Simulation summary

Within r²SCAN-L, ZrCdAg2 intermetallic (I-4m2, No. 119) is found to have an enthalpy of formation of 0.0 eV/atom.
Within WC, the indium tin antimonide InSnSb (P63mc, No. 186) (remark: without LO-TO splitting) is found to have a highest Γ-point phonon frequency of 131 1/cm.
Within PET-MAD-S 1.6 (machine-learned potential), the calcium cadmium oxide CaCd3O4 (Pm-3m, No. 221) (remark: without LO-TO splitting) is found to have a highest Γ-point phonon frequency of 399 1/cm.
the tantalum niobium nitride Ta2NbN3 (P63/mmc, No. 194) was studied in DFT-r2SCAN, where its phonon resistivity ρph perpendicular to c at T = 300 K equals 21.13 uOhm cm, its phonon-limited electrical resistivity ρc at 300 K equals 30.35 uOhm cm, its electron-phonon coupling strength λ equals 0.406 and its mean free path of electrons at 300 K equals 8.017 nm.
Within DD-RSH-CAM, Cs2BiOF5 (I4mm, No. 107) is found to have a computed band gap of 7.4 eV.
Within DFT-r2SCAN, the calcium yttrium oxide CaY2O4 (Cmcm, No. 63) is found to have a softest optical mode frequency at q = 0 (negative if unstable) of 33.11 1/cm, an orientation-averaged phonon thermal conductivity at 300 K of 5.375 W/(m·K) and an isotopically pure lattice thermal conductivity κ_pure at 300 K, averaged over x, y and z of 5.385 W/(m·K).
Within LAK, the cobalt silicide Co3Si (Fm-3m, No. 225) is found to have a volume of 11 Å^3/atom.
SiO2 (Cc) was studied in TM, where its volume equals 14 Å^3/atom. When SiO2 (Cc) is measured, the volume is 14.74 Å³/atom (diffraction).
Within HSE06+D3(BJ), ordered Hf0.75Ti0.25NBr (Pm, No. 6) is found to have an enthalpy of formation of -1.9 eV/atom.
the iron aluminum silicide Fe4Al3Si (P4/mmm, No. 123) was studied in WC, where its net magnetic moment μ equals 0.2 μ_B/atom.
Within DFT-PBEsol, alpha-AgAlO2 (-1.6% biaxial strain in the (0001) plane) is found to have a volume of 11 Å^3/atom. Experiment gives unstrained AgAlO2 (P63/mmc) a volume of 11.09 Å³/atom (diffraction).
RbSnInBr4Cl2 (C2, No. 5) (-2.4% biaxial strain in the (001) plane) was studied in DFT-r2SCAN (remark: without LO-TO splitting), where its highest Γ-point phonon frequency equals 240 1/cm.
Within r²SCANh, the potassium lanthanum indium iodide KLaIn2I6 (R3, No. 146) is found to have a computed band gap of 3.3 eV.
Within DFT-HSE06, Zn2Ag2Al intermetallic (I4/mmm, No. 139) is found to have a computed band gap of 0.0 eV.
TiNbAl6 intermetallic (Cmmm, No. 65) was studied in MACE-MPA-0 (machine-learned potential), where its volume equals 15 Å^3/atom.
Within SevenNet-0 (machine-learned potential), HfScCoNi intermetallic (Amm2, No. 38) is found to have a volume of 16 Å^3/atom.
Sr2TeBr2 (R-3m, No. 166) was studied in rev-vdW-DF2, where its me* equals 0.58 mₑ.
the barium nickel silver arsenide Ba2NiAgAs2 (P-6m2, No. 187) was studied in DFT-r2SCAN, where its electronic density of states near the Fermi level (within about 0.2 eV) equals 0.618 states/eV per atom, its unscreened plasma energy in the basal plane equals 3.590 eV, its mean ρ0 × λ over crystal directions equals 31.75 10⁻¹⁶ Ω m² and its basal-plane ρλ equals 21.20 10⁻¹⁶ Ω m².
Within SevenNet-l3i5 (machine-learned potential), CsKPdI3Cl (Pm, No. 6) is found to have a compression modulus of 7 GPa.
Within optB86b-vdW, Ir2GeSb (Pmc21, No. 26) is found to have a volume of 18 Å^3/atom.
Within AM05, Sn3Si4C3 (R3m) is found to have an electronic density of states near the Fermi level (within about 0.2 eV) of 0.194 states/eV per atom.
Within PET-OMAD-S+D3(BJ) (machine-learned potential), ordered GaTe0.25Se0.25S0.5 (Cm, No. 8) (+1% biaxial strain in the (100) plane) is found to have a volume of 24 Å^3/atom.
Within DFT-r2SCAN, Li2ScBO4 (I-4, No. 82) is found to have a ρ of 2.872 g/cm3, a mean NN distance of 1.684 Å, a lattice parameter a of 4.420 Å, a c-axis length of 7.912 Å and an average distance from the Li site to its 4 nearest neighbors of 2.004 Å.
Within r²SCAN+D3(BJ), Au2AgZn (R-3m) is found to have a basal-plane ρλ of 9.966 10⁻¹⁶ Ω m² and a ρλ along the c-axis of 9.403 10⁻¹⁶ Ω m².
LaMoN3 (Pmc21) was studied in r²SCAN+SOC, where its mh* (harmonic average over directions) equals 1.002 mₑ.
Within TM, ordered Hf1.5Ti0.5Pd (P4mm, No. 99) (-1.6% biaxial strain in the (001) plane) is found to have an electronic density of states near the Fermi level (within about 0.2 eV) of 0.688 states/eV per atom, a strain energy of 3.196 meV/atom and a mean in-plane stress σ∥ (positive = tensile) of -1.725 GPa.
Within DFT-HSE06, TaMoW2 intermetallic (Fm-3m, No. 225) (on the lattice of TaNbW2) is found to have a computed band gap of 0.0 eV.
Within DFT-PBEsol, the indium gallium scandium phosphide InGaScP3 (P63mc, No. 186) is found to have a computed Eg^dir of 0.900 eV.
the lanthanum gold sulfide LaAuS2 (R-3m, No. 166) was studied in DFT-PBEsol, where its mh* (harmonic average over directions) equals 0.646 mₑ, its elastic modulus C11 equals 63.94 GPa, its elastic modulus C12 equals 35.90 GPa, its elastic modulus C13 equals 49.74 GPa and its elastic modulus C33 equals 126.0 GPa.
Within DFT-r2SCAN, the indium aluminum phosphide InAl5P6 (P3m1, No. 156) is found to have a ρ of 2.821 g/cm3, a mean NN distance of 2.387 Å, a lattice parameter a of 3.913 Å, a c-axis length of 19.33 Å and an average distance from the P site to the atoms in its nearest-neighbour shell of 2.398 Å.
Within DFT-PBEsol, Li3Sc3Ag3Al2Ga (Imm2, No. 44) (-1% biaxial strain in the (001) plane) is found to have a volume of 16 Å^3/atom.
V4InGaC2 (P-6m2) was studied in MACE-MPA-0 (machine-learned potential) (remark: without LO-TO splitting), where its highest Γ-point phonon frequency equals 547 1/cm.